Relaxed structures from a DFT study of Ag on Ge's site in GeSe (Pnma)

They can include metastable forms and reference structures, such as a clean host or a free molecule. Learned potentials proposed many of the starting structures, and made any amorphous part.

A periodic cell (AgGe23Se24, charge -1), relaxed in r2SCAN+rVV10 with forces of up to 0.12 eV/Å left:
48
Lattice="0 -3.7969 -9.0978 0 -11.3908 0 -10.9665 0 -4.5489" pbc="T T T"
Ag -10.332 -14.185 -12.995
Ge -9.627 -10.407 -13.028
Ge -9.655 -6.589 -13.035
Se -9.231 -8.488 -11.409
Se -9.34 -4.797 -11.357
Se -9.355 -12.176 -11.32
Ge -6.876 -4.672 -10.957
Ge -6.9 -12.259 -10.913
Ge -6.733 -8.457 -10.813
Ge -1.199 -8.586 -9.591
Se -7.099 -2.797 -9.239
Se -7.044 -10.363 -9.142
Se -7.007 -6.566 -9.149
Se -3.638 -4.815 -9.068
Se -3.713 -12.415 -9.023
Se -3.703 -8.607 -9.021
Ge -9.544 -10.378 -8.729
Ge -9.504 -6.594 -8.716
Ge -9.56 -2.817 -8.699
Ge -4.135 -10.517 -7.357
Ge -4.09 -6.702 -7.38
Ge -4.153 -2.962 -7.398
Se -9.295 -12.31 -7.042
Se -9.288 -8.476 -6.975
Se -9.267 -4.702 -6.992
Se -1.677 -10.498 -6.683
Se -1.638 -6.692 -6.705
Se -1.7 -2.889 -6.657
Ge -6.85 -4.677 -6.273
Ge -6.886 -12.177 -6.241
Ge -6.885 -8.542 -6.244
Ge -1.381 -12.375 -4.987
Ge -1.369 -8.595 -4.992
Ge -1.283 -4.808 -5.02
Se -7.566 -10.383 -4.656
Se -7.189 -6.575 -4.598
Se -7.219 -2.769 -4.629
Se -3.87 -12.431 -4.481
Se -3.871 -8.583 -4.5
Se -3.774 -4.822 -4.425
Ge -4.253 -10.513 -2.837
Ge -4.128 -6.729 -2.758
Ge -4.085 -2.928 -2.745
Se -1.728 -10.46 -2.321
Se -1.607 -6.708 -2.176
Se -1.559 -2.883 -2.196
Ge -1.251 -8.651 -0.583
Ge -1.167 -0.905 -0.638

A periodic cell (AgGe23Se24, charge -2, atomic moments summing to 0.6 μB), relaxed in r2SCAN+rVV10:
48
Lattice="0 -3.7969 -9.0978 0 -11.3908 0 -10.9665 0 -4.5489" pbc="T T T"
Ge -9.673 -10.414 -13.007
Ge -9.676 -6.588 -13.013
Ag -10.383 -14.224 -12.95
Se -9.228 -8.493 -11.395
Se -9.348 -12.202 -11.311
Se -9.308 -4.802 -11.323
Ge -6.89 -12.266 -10.912
Ge -6.845 -4.686 -10.932
Ge -6.715 -8.477 -10.79
Se -7.092 -2.795 -9.227
Se -7.038 -10.383 -9.123
Se -6.992 -6.583 -9.123
Se -3.578 -12.432 -9.03
Se -3.681 -8.595 -9.049
Se -3.505 -4.762 -9.025
Ge -9.503 -6.6 -8.757
Ge -9.552 -10.398 -8.744
Ge -9.57 -2.819 -8.717
Ge -4.055 -10.53 -7.401
Ge -4.012 -6.669 -7.389
Ge -4.106 -2.918 -7.388
Se -9.322 -12.317 -7.045
Se -9.306 -8.491 -6.999
Se -9.302 -4.71 -7.016
Se -1.645 -10.479 -6.664
Se -1.618 -6.676 -6.635
Se -1.713 -2.899 -6.534
Ge -6.879 -4.681 -6.296
Ge -6.897 -12.179 -6.233
Ge -6.903 -8.559 -6.243
Ge -1.411 -8.579 -4.953
Ge -1.418 -12.369 -4.934
Ge -1.431 -4.809 -4.794
Se -7.563 -10.394 -4.638
Se -7.24 -6.582 -4.625
Se -7.239 -2.785 -4.633
Se -3.913 -12.385 -4.48
Se -3.92 -8.603 -4.501
Se -3.944 -4.836 -4.505
Ge -4.206 -10.502 -2.787
Ge -4.175 -6.72 -2.781
Ge -4.145 -2.931 -2.793
Se -1.666 -10.448 -2.359
Se -1.668 -6.676 -2.322
Se -1.655 -2.91 -2.334
Ge -1.232 -4.782 -0.679
Ge -1.072 -8.736 -0.589
Ge -0.99 -0.765 -0.619

A periodic cell (AgGe23Se24, atomic moments summing to 0.7 μB), relaxed in r2SCAN+rVV10 with forces of up to 0.10 eV/Å left:
48
Lattice="0 -3.7969 -9.0978 0 -11.3908 0 -10.9665 0 -4.5489" pbc="T T T"
Ge -9.681 -10.413 -13.017
Ge -9.738 -6.612 -13.006
Ag -10.308 -14.211 -12.923
Se -9.253 -8.502 -11.392
Se -9.343 -12.186 -11.315
Se -9.364 -4.826 -11.315
Ge -6.877 -4.655 -10.971
Ge -6.876 -12.252 -10.926
Ge -6.731 -8.45 -10.855
Ge -1.213 -8.588 -9.599
Se -7.031 -10.353 -9.168
Se -6.99 -6.55 -9.181
Se -7.103 -2.781 -9.247
Se -3.644 -4.813 -9.063
Se -3.689 -12.416 -9.031
Se -3.71 -8.61 -9.029
Ge -9.511 -10.378 -8.759
Ge -9.464 -6.584 -8.747
Ge -9.554 -2.801 -8.706
Ge -4.136 -10.524 -7.374
Ge -4.11 -6.709 -7.389
Ge -4.144 -2.951 -7.406
Se -9.285 -12.283 -7.064
Se -9.278 -8.479 -7.022
Se -9.271 -4.707 -7.028
Se -1.696 -10.476 -6.669
Se -1.674 -6.685 -6.679
Se -1.711 -2.877 -6.651
Ge -6.855 -4.68 -6.272
Ge -6.896 -12.208 -6.201
Ge -6.885 -8.558 -6.198
Ge -1.4 -12.353 -4.978
Ge -1.405 -8.579 -4.971
Ge -1.339 -4.794 -4.997
Se -7.583 -10.403 -4.619
Se -7.229 -6.579 -4.603
Se -7.282 -2.783 -4.625
Se -3.879 -12.421 -4.468
Se -3.895 -8.583 -4.476
Se -3.808 -4.811 -4.419
Ge -4.214 -10.512 -2.802
Ge -4.136 -6.724 -2.742
Ge -4.087 -2.918 -2.736
Se -1.695 -10.469 -2.325
Se -1.61 -6.702 -2.186
Se -1.562 -2.878 -2.199
Ge -1.228 -8.645 -0.599
Ge -1.171 -0.912 -0.63

A periodic cell (AgGe23Se24, atomic moments summing to 0.7 μB), relaxed in r2SCAN+rVV10 with forces of up to 0.22 eV/Å left:
48
Lattice="0 -3.7969 -9.0978 0 -11.3908 0 -10.9665 0 -4.5489" pbc="T T T"
Ge -9.632 -10.367 -12.916
Ge -9.706 -6.554 -12.921
Se -9.166 -8.456 -11.298
Se -9.296 -4.704 -11.328
Se -9.305 -12.196 -11.242
Ge -6.825 -12.267 -10.86
Ge -6.835 -4.658 -10.9
Ge -6.648 -8.445 -10.777
Ge -1.212 -8.631 -9.586
Se -7.059 -2.78 -9.174
Se -6.959 -10.364 -9.107
Se -6.927 -6.534 -9.11
Se -3.724 -12.48 -8.952
Se -3.689 -8.661 -8.984
Se -3.673 -4.88 -8.993
Ge -9.444 -10.388 -8.751
Ge -9.411 -6.513 -8.783
Ge -9.529 -2.791 -8.669
Ge -4.056 -10.555 -7.297
Ge -4.043 -6.779 -7.313
Ge -4.055 -3.032 -7.285
Se -9.29 -12.262 -7.012
Se -9.236 -8.476 -7.039
Se -9.27 -4.7 -6.993
Se -1.601 -10.551 -6.67
Se -1.583 -6.748 -6.655
Se -1.592 -2.945 -6.68
Ge -6.881 -12.241 -6.224
Ge -6.791 -8.528 -6.205
Ge -6.851 -4.677 -6.235
Ge -1.344 -12.45 -4.982
Ge -1.329 -8.655 -4.956
Ge -1.27 -4.826 -4.993
Se -7.443 -10.386 -4.614
Se -7.195 -6.579 -4.568
Se -7.263 -2.767 -4.593
Se -3.85 -12.477 -4.51
Ag -10.016 -9.606 -4.489
Se -3.838 -8.653 -4.499
Se -3.761 -4.875 -4.447
Ge -4.241 -10.578 -2.832
Ge -4.129 -6.781 -2.78
Ge -4.107 -2.97 -2.781
Se -1.735 -10.564 -2.258
Se -1.613 -6.77 -2.161
Se -1.602 -2.935 -2.175
Ge -1.366 -8.716 -0.605
Ge -1.214 -1.019 -0.537

A periodic cell (AgGe23Se24, charge -1), relaxed in r2SCAN+rVV10 with forces of up to 0.12 eV/Å left:
48
Lattice="0 -3.7969 -9.0978 0 -11.3908 0 -10.9665 0 -4.5489" pbc="T T T"
Ag -10.221 -14.135 -13.083
Ge -9.645 -10.422 -13.055
Ge -9.682 -6.603 -13.078
Se -9.256 -8.499 -11.447
Se -9.387 -4.794 -11.42
Se -9.377 -12.192 -11.342
Ge -6.925 -4.689 -10.987
Ge -6.922 -12.265 -10.914
Ge -6.767 -8.47 -10.83
Ge -1.26 -8.613 -9.61
Se -7.149 -2.819 -9.265
Se -7.054 -6.57 -9.182
Se -7.086 -10.371 -9.145
Se -3.762 -8.637 -9.051
Se -3.716 -4.848 -9.093
Se -3.76 -12.439 -9.045
Ge -9.591 -10.401 -8.751
Ge -9.551 -6.62 -8.734
Ge -9.606 -2.835 -8.708
Ge -4.164 -10.544 -7.375
Ge -4.144 -6.734 -7.402
Ge -4.186 -2.985 -7.415
Se -9.334 -12.317 -7.047
Se -9.313 -8.498 -6.998
Se -9.309 -4.731 -7.014
Se -1.704 -10.523 -6.721
Se -1.683 -6.719 -6.735
Se -1.733 -2.917 -6.701
Ge -6.906 -12.206 -6.299
Ge -6.892 -8.528 -6.3
Ge -6.886 -4.689 -6.306
Ge -1.312 -4.825 -5.06
Ge -1.402 -12.407 -5.029
Ge -1.394 -8.619 -5.032
Se -7.484 -10.377 -4.699
Se -7.244 -2.78 -4.662
Se -7.205 -6.58 -4.626
Se -3.891 -12.453 -4.518
Se -3.888 -8.61 -4.52
Se -3.806 -4.853 -4.462
Ge -4.274 -10.54 -2.862
Ge -4.163 -6.753 -2.785
Ge -4.136 -2.956 -2.794
Se -1.759 -10.503 -2.322
Se -1.649 -6.741 -2.186
Se -1.623 -2.912 -2.215
Ge -1.299 -8.685 -0.597
Ge -1.24 -0.961 -0.629

A periodic cell (AgGe23Se24, charge -1), relaxed in r2SCAN+rVV10 with forces of up to 0.13 eV/Å left:
48
Lattice="0 -3.7969 -9.0978 0 -11.3908 0 -10.9665 0 -4.5489" pbc="T T T"
Ag -9.653 -14.204 -13.057
Se -9.247 -8.506 -11.464
Se -9.37 -12.169 -11.371
Se -9.408 -4.845 -11.4
Ge -6.92 -12.259 -10.891
Ge -6.945 -4.724 -10.921
Ge -6.777 -8.473 -10.84
Ge -1.279 -8.564 -9.605
Se -7.104 -10.368 -9.151
Se -7.088 -6.585 -9.168
Se -7.176 -2.814 -9.24
Se -3.768 -8.596 -9.054
Se -3.765 -4.803 -9.072
Se -3.775 -12.399 -9.047
Ge -9.588 -10.406 -8.63
Ge -9.576 -6.645 -8.611
Ge -9.612 -2.814 -8.61
Ge -4.144 -10.508 -7.383
Ge -4.144 -6.708 -7.385
Ge -4.16 -2.923 -7.382
Se -9.256 -12.295 -6.934
Se -9.268 -8.531 -6.892
Se -9.274 -4.727 -6.943
Se -1.664 -6.676 -6.753
Se -1.676 -10.476 -6.741
Se -1.677 -2.88 -6.741
Ge -6.757 -12.253 -6.343
Ge -6.774 -8.487 -6.342
Ge -6.818 -4.683 -6.284
Ge -1.332 -12.372 -5.064
Ge -1.325 -8.573 -5.062
Ge -1.285 -4.774 -5.083
Se -7.082 -10.376 -4.757
Se -7.131 -6.595 -4.619
Se -7.155 -2.769 -4.641
Se -3.81 -12.423 -4.525
Se -3.803 -8.575 -4.516
Se -3.77 -4.811 -4.472
Ge -9.6 -6.62 -4.001
Ge -9.624 -2.817 -4.015
Ge -4.256 -10.511 -2.889
Ge -4.124 -6.716 -2.804
Ge -4.121 -2.918 -2.811
Se -1.734 -10.47 -2.259
Se -1.633 -6.687 -2.187
Se -1.628 -2.868 -2.195
Ge -1.306 -8.613 -0.554
Ge -1.303 -0.932 -0.562

A periodic cell (AgGe47Se48, charge -2, atomic moments summing to 0.5 μB), relaxed in r2SCAN+rVV10:
96
Lattice="-10.9665 0 9.0978 10.9665 0 9.0978 0 11.3908 9.0978" pbc="T T T"
Se -1.675 0.947 2.474
Ge -1.361 2.862 4.117
Se 3.882 0.956 4.465
Ge 1.399 0.956 5.019
Ge 1.404 4.769 5.015
Ge -4.127 0.935 6.356
Se 1.643 2.863 6.734
Se 1.634 6.674 6.791
Se -1.615 0.944 6.899
Se -1.608 4.755 6.888
Ge 4.144 2.872 7.291
Ge -1.322 6.699 8.538
Ge -1.363 2.856 8.598
Se 3.905 0.959 8.997
Se 3.903 4.75 9.023
Se -7.309 0.958 9.091
Se 7.262 2.778 9.119
Se -3.87 2.856 9.132
Se -3.828 6.684 9.127
Ge 1.406 0.955 9.571
Ge 1.403 4.745 9.594
Ag -10.251 0.964 9.696
Ge 1.369 8.57 9.72
Ge -4.163 0.941 10.829
Ge 6.818 0.937 10.812
Ge 6.896 4.656 10.816
Ge -4.112 4.783 10.835
Ge -4.063 8.603 10.813
Se 1.648 2.835 11.29
Se 1.645 6.593 11.333
Se -1.631 0.944 11.373
Se -1.604 4.771 11.393
Se -1.595 8.572 11.44
Se -9.396 2.944 11.451
Se 1.556 10.359 11.458
Ge 4.024 10.424 11.845
Ge 4.151 2.847 11.888
Ge -6.93 2.883 11.851
Ge 4.155 6.627 11.902
Ge -6.818 6.682 11.906
Ge -1.354 2.848 13.081
Ge -1.345 6.645 13.141
Ge -1.358 10.421 13.211
Se 3.876 0.949 13.586
Se -3.857 2.856 13.631
Se 3.884 4.728 13.597
Se -7.054 4.802 13.623
Se 3.907 8.504 13.621
Se -7.099 8.58 13.597
Se -3.856 6.647 13.675
Se 7.114 6.617 13.667
Se 7.099 2.846 13.756
Se -3.867 10.42 13.752
Ge 1.4 8.532 14.109
Ge 1.373 0.955 14.179
Ge 1.368 4.719 14.182
Ge -4.127 0.939 15.321
Ge -4.044 4.729 15.384
Ge 6.842 4.763 15.431
Ge -4.13 8.503 15.431
Ge 6.912 8.532 15.376
Se -1.603 0.951 15.803
Se 1.642 10.435 15.828
Se 1.653 2.835 15.878
Se -1.544 4.737 15.881
Se 1.638 6.622 15.876
Se 9.408 8.537 15.876
Se -1.61 8.525 15.98
Ge 4.125 6.595 16.439
Ge 4.143 10.435 16.388
Ge -6.848 6.709 16.452
Ge 4.166 2.768 16.553
Ge -6.806 10.533 16.562
Ge -1.14 2.692 17.603
Ge -1.317 6.586 17.635
Ge 9.859 10.605 17.596
Ge -1.361 10.417 17.694
Se 3.902 8.548 18.108
Se 3.884 4.728 18.194
Se -3.827 6.575 18.224
Se -7.092 8.575 18.205
Se -3.87 10.411 18.235
Se 7.279 10.487 18.226
Ge 1.402 8.55 18.688
Ge 1.378 4.725 18.804
Ge -4.114 8.476 19.93
Se 1.645 6.701 20.419
Se 1.647 10.457 20.382
Se -1.598 4.703 20.535
Se -1.606 8.512 20.491
Ge 4.151 10.45 20.982
Ge -1.339 6.637 22.236
Ge -1.355 10.431 22.184
Se -3.857 10.413 22.729
Ge 1.351 8.571 23.292
Se 1.647 10.457 24.979

A periodic cell (AgGe47Se48, atomic moments summing to 0.7 μB), relaxed in r2SCAN+rVV10:
96
Lattice="-10.9665 0 9.0978 10.9665 0 9.0978 0 11.3908 9.0978" pbc="T T T"
Se -1.645 0.96 2.358
Ge -1.368 2.867 4.044
Se 3.845 0.952 4.42
Ge 1.365 0.959 4.986
Ge 1.397 4.775 4.987
Ge -4.154 0.956 6.287
Se 1.633 2.866 6.683
Se 1.634 6.663 6.753
Se -1.647 0.962 6.859
Se -1.623 4.771 6.865
Ge 4.127 2.862 7.279
Ge -1.359 2.866 8.553
Ge -1.342 6.671 8.57
Se 3.86 0.957 8.97
Se 3.86 4.743 9.001
Se -7.257 0.952 9.059
Se 7.154 2.844 9.136
Se -3.867 2.853 9.124
Se -3.857 6.67 9.108
Ge 1.367 0.953 9.573
Ge 1.365 4.724 9.597
Ag -9.965 0.981 9.687
Ge 1.336 8.53 9.687
Ge -4.161 0.96 10.831
Ge 6.83 0.959 10.841
Ge 6.83 4.748 10.821
Ge -4.16 4.767 10.808
Ge -4.148 8.559 10.814
Se 1.643 2.83 11.285
Se 1.639 6.577 11.319
Se -1.637 0.956 11.379
Se -9.418 2.98 11.409
Se -1.643 4.759 11.375
Se -1.646 8.557 11.403
Se 1.546 10.329 11.4
Ge -6.939 2.879 11.815
Ge 4.019 10.406 11.829
Ge 4.137 2.842 11.9
Ge 4.134 6.612 11.914
Ge -6.828 6.693 11.878
Ge -1.347 2.858 13.07
Ge -1.329 6.651 13.078
Ge -1.355 10.438 13.132
Se 3.848 0.946 13.588
Se -3.857 2.871 13.639
Se 3.84 4.717 13.607
Se -7.075 4.793 13.573
Se 3.874 8.513 13.603
Se -7.115 8.578 13.584
Se 7.089 2.869 13.698
Se -3.834 6.645 13.697
Se 7.126 6.662 13.7
Se -3.87 10.44 13.69
Ge 1.367 8.52 14.102
Ge 1.354 0.941 14.193
Ge 1.338 4.708 14.198
Ge -4.183 0.963 15.309
Ge -4.11 4.737 15.379
Ge 6.837 4.768 15.408
Ge -4.149 8.542 15.391
Ge 6.848 8.573 15.38
Se 1.612 10.445 15.793
Se -1.676 0.959 15.894
Se 1.655 2.815 15.893
Se 1.613 6.627 15.865
Se -1.597 4.732 15.969
Se -1.644 8.548 15.966
Se 9.361 8.579 15.966
Ge 4.104 6.612 16.423
Ge -6.845 6.687 16.439
Ge 4.106 10.443 16.364
Ge 4.172 2.785 16.524
Ge -6.804 10.495 16.53
Ge -1.313 2.804 17.626
Ge 9.637 10.499 17.626
Ge -1.34 6.652 17.667
Ge -1.359 10.454 17.652
Se 3.861 8.559 18.083
Se 3.848 4.738 18.164
Se -3.853 6.639 18.216
Se -7.119 8.552 18.179
Se -3.867 10.453 18.226
Se 7.139 10.464 18.23
Ge 1.366 8.577 18.679
Ge 1.339 4.765 18.773
Ge -4.163 8.544 19.911
Se 1.637 6.724 20.401
Se 1.641 10.467 20.377
Se -1.64 4.753 20.515
Se -1.647 8.547 20.481
Ge 4.139 10.459 20.979
Ge -1.338 6.663 22.191
Ge -1.35 10.451 22.172
Se -3.858 10.441 22.739
Ge 1.351 8.569 23.286
Se 1.653 10.459 24.988

A periodic cell (AgGe47Se48, charge -2, atomic moments summing to 0.6 μB), relaxed in r2SCAN+rVV10:
96
Lattice="-10.9665 0 9.0978 10.9665 0 9.0978 0 11.3908 9.0978" pbc="T T T"
Se -1.679 0.943 2.481
Ge -1.361 2.86 4.12
Se 3.875 0.957 4.463
Ge 1.396 0.956 5.019
Ge 1.399 4.772 5.017
Ge -4.124 0.942 6.348
Se 1.65 2.864 6.726
Se 1.644 6.676 6.786
Se -1.618 0.941 6.905
Se -1.618 4.752 6.887
Ge 4.143 2.868 7.294
Ge -1.315 6.695 8.534
Ge -1.359 2.857 8.592
Se 3.901 0.949 8.994
Se 3.898 4.75 9.02
Se -7.304 0.951 9.096
Se 7.268 2.777 9.127
Se -3.861 2.86 9.138
Se -3.821 6.696 9.123
Ge 1.403 0.955 9.574
Ge 1.4 4.743 9.593
Ag -10.243 0.962 9.693
Ge 1.362 8.576 9.718
Ge -4.162 0.939 10.824
Ge 6.818 0.934 10.816
Ge 6.895 4.67 10.806
Ge -4.114 4.792 10.827
Ge -4.068 8.611 10.809
Se 1.653 2.837 11.285
Se 1.654 6.595 11.322
Se -1.638 0.943 11.381
Se -1.613 4.762 11.397
Se -1.606 8.564 11.448
Se -9.393 2.942 11.453
Se 1.567 10.361 11.454
Ge -6.928 2.878 11.844
Ge 4.031 10.428 11.844
Ge 4.152 2.839 11.888
Ge 4.153 6.62 11.913
Ge -6.812 6.679 11.908
Ge -1.347 2.847 13.085
Ge -1.342 6.638 13.142
Ge -1.36 10.415 13.214
Se 3.878 0.951 13.592
Se -3.85 2.857 13.633
Se 3.875 4.712 13.597
Se -7.065 4.793 13.617
Se 3.907 8.51 13.613
Se -7.098 8.572 13.598
Se 7.117 6.616 13.674
Se -3.849 6.656 13.678
Se 7.099 2.853 13.751
Se -3.869 10.425 13.751
Ge 1.404 8.525 14.112
Ge 1.376 0.952 14.179
Ge 1.36 4.726 14.181
Ge -4.132 0.942 15.323
Ge -4.051 4.734 15.378
Ge 6.837 4.76 15.429
Ge -4.133 8.513 15.426
Ge 6.911 8.538 15.37
Se -1.613 0.944 15.807
Se 1.647 10.437 15.821
Se 1.664 2.842 15.871
Se -1.558 4.737 15.892
Se 1.646 6.618 15.878
Se 9.402 8.539 15.887
Se -1.622 8.519 15.988
Ge 4.128 6.599 16.441
Ge 4.142 10.43 16.386
Ge -6.843 6.706 16.453
Ge 4.167 2.763 16.56
Ge -6.805 10.531 16.562
Ge -1.136 2.684 17.603
Ge -1.308 6.584 17.637
Ge 9.858 10.605 17.599
Ge -1.358 10.416 17.692
Se 3.902 8.549 18.111
Se 3.87 4.73 18.19
Se -3.818 6.589 18.218
Se -7.099 8.57 18.203
Se -3.863 10.413 18.233
Se 7.281 10.496 18.223
Ge 1.403 8.555 18.685
Ge 1.37 4.724 18.813
Ge -4.116 8.482 19.928
Se 1.656 6.705 20.416
Se 1.654 10.459 20.377
Se -1.608 4.703 20.543
Se -1.613 8.51 20.494
Ge 4.148 10.45 20.991
Ge -1.342 6.636 22.238
Ge -1.355 10.427 22.183
Se -3.856 10.422 22.729
Ge 1.35 8.569 23.289
Se 1.651 10.456 24.976

A periodic cell (AgGe47Se48, charge -1), relaxed in r2SCAN+rVV10:
96
Lattice="-10.9665 0 9.0978 10.9665 0 9.0978 0 11.3908 9.0978" pbc="T T T"
Se -1.661 0.964 2.339
Ge -1.37 2.876 4.014
Se 3.838 0.971 4.438
Ge 1.353 0.975 4.987
Ge 1.365 4.8 5
Ge -4.164 0.961 6.26
Se 1.592 2.877 6.702
Se -1.654 0.966 6.83
Se -1.64 4.777 6.832
Se 1.599 6.694 6.776
Ge 4.083 2.882 7.269
Ge -1.38 2.869 8.529
Ge -1.361 6.673 8.539
Se -7.256 0.98 9.044
Se 3.863 0.972 8.974
Se 3.854 4.763 9.002
Se 7.163 2.837 9.108
Se -3.891 2.874 9.085
Se -3.88 6.677 9.079
Ag -10.005 1.021 9.63
Ge 1.369 0.968 9.565
Ge 1.358 4.748 9.583
Ge 1.327 8.574 9.674
Ge -4.19 0.966 10.778
Ge 6.817 0.96 10.816
Ge 6.825 4.744 10.786
Ge -4.171 4.778 10.785
Ge -4.153 8.563 10.792
Se -1.661 0.966 11.345
Se 1.615 2.848 11.283
Se -1.651 4.765 11.347
Se 1.603 6.607 11.308
Se -9.445 2.986 11.427
Se -1.655 8.561 11.38
Se 1.503 10.374 11.391
Ge -6.97 2.904 11.834
Ge 3.98 10.44 11.814
Ge 4.119 2.862 11.872
Ge 4.101 6.639 11.887
Ge -6.858 6.706 11.9
Ge -1.375 2.86 13.046
Ge -1.356 6.651 13.06
Ge -1.365 10.44 13.11
Se 3.858 0.969 13.575
Se -3.884 2.873 13.609
Se 3.847 4.738 13.584
Se -7.093 4.815 13.608
Se 3.858 8.533 13.587
Se -7.128 8.597 13.598
Se 7.08 2.876 13.665
Se -3.857 6.639 13.673
Se 7.101 6.668 13.655
Se -3.883 10.439 13.667
Ge 1.349 8.536 14.101
Ge 1.359 0.964 14.176
Ge 1.34 4.729 14.165
Ge -4.197 0.963 15.283
Ge 6.83 8.574 15.343
Ge -4.117 4.73 15.363
Ge 6.815 4.775 15.369
Ge -4.148 8.54 15.374
Se -1.683 0.951 15.841
Se 1.591 10.459 15.8
Se 1.645 2.844 15.87
Se -1.594 4.722 15.939
Se 1.594 6.635 15.857
Se -1.639 8.543 15.94
Se 9.352 8.585 15.926
Ge 4.078 6.62 16.425
Ge -6.884 6.717 16.437
Ge 4.085 10.454 16.364
Ge 4.162 2.812 16.509
Ge -6.809 10.525 16.519
Ge -1.3 2.783 17.58
Ge -1.354 6.644 17.646
Ge -1.38 10.455 17.631
Ge 9.625 10.5 17.59
Se 3.854 8.569 18.09
Se 3.844 4.753 18.173
Se -3.874 6.637 18.176
Se -7.126 8.583 18.188
Se -3.892 10.448 18.18
Se 7.123 10.467 18.203
Ge 1.359 8.582 18.678
Ge 1.335 4.763 18.783
Ge -4.169 8.541 19.879
Se 1.61 6.731 20.406
Se -1.652 8.554 20.443
Se 1.614 10.477 20.378
Se -1.649 4.76 20.48
Ge 4.114 10.466 20.976
Ge -1.382 10.459 22.144
Ge -1.358 6.672 22.161
Se -3.893 10.444 22.7
Ge 1.327 8.603 23.291
Se 1.641 10.491 24.991

A periodic cell (AgGe47Se48, charge -1), relaxed in r2SCAN+rVV10:
96
Lattice="-10.9665 0 9.0978 10.9665 0 9.0978 0 11.3908 9.0978" pbc="T T T"
Se -1.655 0.957 2.315
Ge -1.362 2.859 4.006
Se 3.814 0.964 4.457
Ge 1.335 0.961 5.025
Ge 1.347 4.793 5.045
Ge -4.157 0.953 6.277
Se 1.578 2.865 6.737
Se 1.588 6.686 6.809
Se -1.648 0.959 6.853
Se -1.64 4.764 6.852
Ge 4.075 2.866 7.304
Ge -1.369 2.86 8.552
Ge -1.368 6.654 8.565
Se -7.085 0.965 9.028
Se 3.839 0.958 9.007
Se 3.841 4.747 9.035
Se 7.102 2.844 9.137
Se -3.879 2.865 9.106
Se -3.887 6.656 9.115
Ge 1.343 0.958 9.605
Ge 1.342 4.735 9.619
Ag -9.706 0.97 9.681
Ge 1.323 8.558 9.694
Ge -4.207 0.954 10.789
Ge 6.811 0.953 10.848
Ge -4.164 4.754 10.817
Ge 6.802 4.751 10.827
Ge -4.165 8.545 10.824
Se 1.603 2.837 11.319
Se 1.589 6.597 11.338
Se -1.671 0.956 11.386
Se -9.476 2.973 11.433
Se -1.651 4.749 11.391
Se -1.662 8.54 11.399
Se 1.493 10.344 11.428
Ge -6.997 2.9 11.856
Ge 4.107 2.856 11.909
Ge 4.089 6.624 11.911
Ge -6.874 6.693 11.916
Ge 3.975 10.422 11.853
Ge -1.392 2.843 13.092
Ge -1.374 6.642 13.098
Ge -1.36 10.44 13.1
Se 3.854 0.96 13.615
Se 3.836 4.732 13.62
Se -7.114 4.798 13.622
Se 3.852 8.522 13.613
Se -7.138 8.579 13.626
Se -3.899 2.855 13.664
Se 7.084 2.86 13.68
Se -3.878 6.635 13.689
Se 7.083 6.662 13.683
Se -3.881 10.441 13.677
Ge 1.345 8.526 14.136
Ge 1.355 0.957 14.222
Ge 1.324 4.712 14.223
Ge -4.177 0.951 15.356
Ge -4.142 4.734 15.39
Ge 6.812 4.756 15.387
Ge -4.15 8.544 15.386
Ge 6.82 8.563 15.381
Se 1.577 10.447 15.836
Se -1.669 0.951 15.928
Se 1.636 2.822 15.938
Se 1.587 6.629 15.896
Se -1.625 4.736 15.964
Se -1.639 8.541 15.956
Se 9.338 8.566 15.96
Ge 4.075 10.446 16.396
Ge 4.169 2.832 16.492
Ge 4.076 6.621 16.461
Ge -6.887 6.696 16.468
Ge -6.789 10.483 16.5
Ge -1.357 2.831 17.651
Ge -1.372 6.647 17.668
Ge -1.369 10.448 17.652
Ge 9.6 10.463 17.656
Se 3.843 8.565 18.129
Se 3.844 4.746 18.195
Se -3.892 6.644 18.214
Se -7.125 8.57 18.204
Se -3.878 10.438 18.2
Se 7.093 10.452 18.233
Ge 1.346 8.578 18.715
Ge 1.328 4.758 18.791
Ge -4.167 8.549 19.913
Se 1.594 6.718 20.432
Se 1.597 10.472 20.42
Se -1.662 4.761 20.501
Se -1.653 8.551 20.485
Ge 4.1 10.454 21.01
Ge -1.379 6.663 22.196
Ge -1.393 10.456 22.187
Se -3.901 10.445 22.755
Ge 1.316 8.6 23.331
Se 1.644 10.489 25.043

A periodic cell (AgGe23Se24, charge -1), relaxed in r2SCAN+rVV10 with forces of up to 0.15 eV/Å left:
48
Lattice="0 -3.7969 -9.0978 0 -11.3908 0 -10.9665 0 -4.5489" pbc="T T T"
Ge -9.625 -6.574 -13.079
Se -9.361 -12.19 -11.4
Se -9.266 -8.476 -11.439
Se -9.408 -4.757 -11.407
Ge -6.929 -12.246 -10.877
Ge -6.953 -4.679 -10.883
Ge -6.801 -8.446 -10.799
Ge -1.286 -12.406 -9.619
Ge -1.278 -8.558 -9.574
Ge -1.289 -4.728 -9.62
Se -7.217 -2.776 -9.203
Se -7.114 -10.361 -9.129
Se -7.107 -6.547 -9.129
Se -3.757 -12.398 -9.02
Se -3.78 -8.591 -9.035
Se -3.764 -4.788 -9.043
Ge -9.587 -10.388 -8.586
Ge -9.589 -6.605 -8.554
Ge -9.65 -2.771 -8.545
Ge -4.145 -10.503 -7.359
Ge -4.165 -6.701 -7.369
Ge -4.149 -2.915 -7.348
Se -9.24 -12.25 -6.875
Se -9.253 -8.515 -6.857
Se -9.284 -4.689 -6.887
Se -1.666 -10.462 -6.738
Se -1.676 -6.671 -6.739
Se -1.68 -2.873 -6.725
Ge -6.74 -12.222 -6.293
Ge -6.738 -8.479 -6.275
Ge -6.818 -4.648 -6.253
Ge -1.291 -12.362 -5.061
Ge -1.3 -8.56 -5.06
Ge -1.275 -4.769 -5.073
Se -7.129 -10.364 -4.669
Se -7.107 -6.567 -4.59
Se -7.152 -2.739 -4.595
Se -3.775 -12.407 -4.492
Se -3.776 -8.578 -4.484
Se -3.75 -4.803 -4.449
Ag -9.862 -10.381 -4.116
Ge -9.58 -6.597 -3.981
Ge -4.212 -10.505 -2.842
Ge -4.121 -6.717 -2.784
Ge -4.107 -2.904 -2.788
Se -1.7 -10.469 -2.232
Se -1.616 -2.863 -2.166
Se -1.625 -6.68 -2.15
